ε-Fe3Ge, -3.6% biaxial strain in the (0001) plane
functional: BEEF-vdW
net magnetic moment μ: 1.59 Bohr magnetons per atom
measured: Fe3Ge (P63/mmc): net moment 1.64 μB/atom (give or take 0.09, at 5 K, by vibrating-sample magnetometry, on a polycrystal)

Al2In2ScN5 (space group R3m), R3m order with 30% unlike pairs
functional: HSE06
theoretical bandgap: 1.94 eV

Li2TeCl6 (space group P-31m), +4.5% uniaxial strain along [1-100]
functional: SevenNet-l3i5+D3(BJ) (machine-learned potential)
cell volume per atom: 23.8 Å³ per atom

LiNCO (space group R3m)
functional: AFQMC
cohesion energy: 5.231 eV atom⁻¹

Co5Sc (space group P6/mmm)
functional: AM05
electronic density of states near the Fermi level (within about 0.2 eV): 1.430 states/eV per atom
electron spin polarization in an energy window around EF: -76.20 %
maximum site-projected spin moment: 1.572 μB

GaFeMn (space group Pnma)
functional: N12
electronic density of states near the Fermi level (within about 0.4 eV): 0.769 states/eV per atom
electron spin polarization in an energy window around EF: -6.16 %
maximum site-projected spin moment: 2.754 μB

Al4BaO7 (space group C2/c)
functional: r2SCAN
cell volume per atom: 13.8 Å³ per atom

CoLaGe (space group P4/nmm), on the lattice of LaCoSi
functional: r2SCAN
electronic density of states near the Fermi level (within about 0.2 eV): 0.558 states/eV per atom
electron spin polarization in an energy window around EF: 16.32 %
maximum site-projected spin moment: 0.580 μB

V2TaN3 (space group R32)
functional: PBEsol
incompressibility: 355 GPa

SnCdCl6 (space group R-3)
functional: HSE06
theoretical bandgap: 3.29 eV

NbRb3Se3Te (space group Cmc2_1), Cm order with 40% unlike pairs
functional: r2SCAN
cell volume per atom: 38.4 Å³ per atom

Re3V4 (space group R-3m)
functional: r2SCAN
formation energy from the elements: -0.44 eV atom⁻¹